First-principles data

[DFT (PBEsol)] ZrSiS (P4/nmm), -2% isotropic strain within the (110) plane: calculated VBM–CBM gap = 0.0 eV [experimental value: unstrained ZrSiS (tetragonal layered, P4/nmm): band gap = 0 eV (metallic, no gap)]
[AM05] Mg3HfTi2Ag6 (Cmmm): average DOS within approximately ±0.4 eV of the Fermi level = 0.778 states/eV per atom, spin polarization around the Fermi energy = 3.07 %, maximum local spin moment = 0.695 μB
[B3LYP] C12H6S6 (C2/c), on the lattice of C12H6Se6: calculated minimum vertical band gap = 2.264 eV
[DFT (r2SCAN)] YLu2Cu3 (P4/mmm), on the lattice of YLu2Au3: average DOS within approximately ±0.2 eV of the Fermi level = 0.542 states/eV per atom
[DFT (PBEsol)] Bi2O2Se (I4/mmm), uniaxial strain ∥ [100]: +0.75%: volume per atom = 18 Å³ per atom [experimental value: unstrained Bi2O2Se (I4/mmm): volume = 18.49 Å³/atom (diffraction)]
[TPSS] CsKCa2P2 (P4mm): energy at which optical absorption first reaches 10 per micrometre = 2.368 eV, reflectivity at 589 nm = 27.06 %, real refractive index (589 nm) = 3.163, absorption index k at 589 nm = 0.122, real refractive index (193 nm) = 1.163, absorption index k at 193 nm = 0.930
[DFT (PBEsol)] Ba2InSbO6 (P4/mmm): volume per atom = 14 Å³ per atom
[DFT (PBEsol)] Sc5AgS8 (F-43m), -1% isotropic strain within the (111) plane: strain energy = 1.576 meV per atom, mean in-plane stress (negative in compression) = -1.120 GPa
[rev-vdW-DF2] CO2 (Pnma), under an applied pressure of 3 GPa: volume per atom = 12 Å³ per atom [experimental value: CO2 (Pa-3) at ambient pressure: volume = 14.82 Å³/atom (150 K, diffraction)]
[hybrid DFT (HSE06)] Cu4AlGa2BS8 (C2), -1% isotropic strain within the (001) plane: volume per atom = 17 Å³ per atom
[LDA (VWN)] PdAu4 (Immm): average DOS within approximately ±0.2 eV of the Fermi level = 0.354 states/eV per atom
[SevenNet-l3i5 (machine-learned potential)] Sc2AlNbO7 (Cm): volume per atom = 14 Å³ per atom
[PET-OMat-S (machine-learned potential)] LaY5Sb6 (C2/m), shear strain of +4.5% between the [100] and [010] directions: strain energy = 5.925 meV per atom, shear stress = 1.381 GPa
[r2SCAN-L] Ca2SiTe4 (Imma), Imma ordering, 46% unlike pairs: average DOS within approximately ±0.4 eV of the Fermi level = 0.416 states/eV per atom
[DFT (r2SCAN)] Mn2Pd3Ag4Au2 (C2/m), without spin polarization: volume per atom = 15 Å³ per atom
[r2SCAN-L] Zr2SiC (P6_3/mmc), under biaxial strain of +1% in the (0001) plane, other dimensions fixed: average DOS within approximately ±0.2 eV of the Fermi level = 0.403 states/eV per atom